DFT results

| Crystal | Symmetry | System | measured | Method | Average volume per atom [Å³/atom] |
|---|---|---|---|---|---|
| tetragonal IrCs2F5 | #123 | - | - | PET-OMat-S (machine-learned potential) | 23.2 |
| tetragonal Al2Mo2Ti | #127 | -2.4% biaxial strain parallel to (110) | - | r2SCAN | 15.0 |
| GaAl3N2As2 | Cm | -1.5% biaxial strain in the (010) plane | - | PBEsol | 15.3 |
| orthorhombic Ti5Cu6W | #65 | - | - | r2SCAN+D3(BJ) | 13.8 |
| cubic AuInSb | #216 | - | - | HSE06 | 25.2 |
| triclinic C10H6Cl2N2S2 | #2 | under 4 GPa | C10H6Cl2N2S2 (P-1) at ambient pressure: volume 12.72 Å³/atom (153 K, diffraction) | HSE06+D3 | 10.6 |
| monoclinic Ag2SrGeS3Se | #3 | - | - | HSE06 | 23.6 |
| infinite-layer CuSrO2 | - | under 8 GPa | - | HSE12s+SOC | 12.3 |
| triclinic C16H22O8 | #2 | under 3 GPa | C16H22O8 (P-1) at ambient pressure: volume 9.77 Å³/atom (293 K, diffraction) | r2SCAN+D3(BJ) | 7.8 |
| Rb3K2LiBi2 | R-3m | - | - | HSE06 | 42.2 |
| cubic IrGaV6 | #200 | - | - | PBEsol | 13.2 |
| tetragonal TiW3Nb2C6 | #99 | - | - | SG4 | 10.4 |
| trigonal ordered Mg0.5Cd0.25Zn0.25O | #156 | -1.2% biaxial strain parallel to (0001) | - | PBEsol | 12.8 |
| tetragonal TcRb3O4 | #121 | under uniaxial strain of -1% in the [100] direction | - | HSE06 | 21.6 |
| PtCuF4 | Immm | -1.5% uniaxial strain along [100] | - | r2SCAN | 13.1 |
| tetragonal AuCoTaMg | #99 | - | - | PET-OMat-S (machine-learned potential) | 16.4 |
| cubic NbMnBa2O6 | #225 | ferromagnetic order | - | AM05 | 13.0 |
| NbW3Se8 | Pmm2 | - | - | r2SCAN+D3(BJ) | 20.8 |
| tetragonal PdPtCo2 | #123 | ferromagnetic order | - | r2SCAN | 13.3 |
| cubic InTe | #225 | under uniaxial strain of +2% in the [110] direction | unstrained InTe (Fm-3m): volume 29.22 Å³/atom (diffraction) | PBEsol | 29.4 |
| orthorhombic AuNCO | #63 | - | - | rVV10 | 15.9 |
| orthorhombic NiPd6Co2 | #69 | -0.75% biaxial strain parallel to (001) | - | PBEsol | 13.2 |
| tetragonal ordered In0.5Ga0.375Al0.125As | #115 | under uniaxial strain of +1.5% in the [110] direction | - | PBEsol | 25.6 |
| HfZrO4 | I41/a | +0.5% biaxial strain in the (001) plane | - | PBEsol | 11.0 |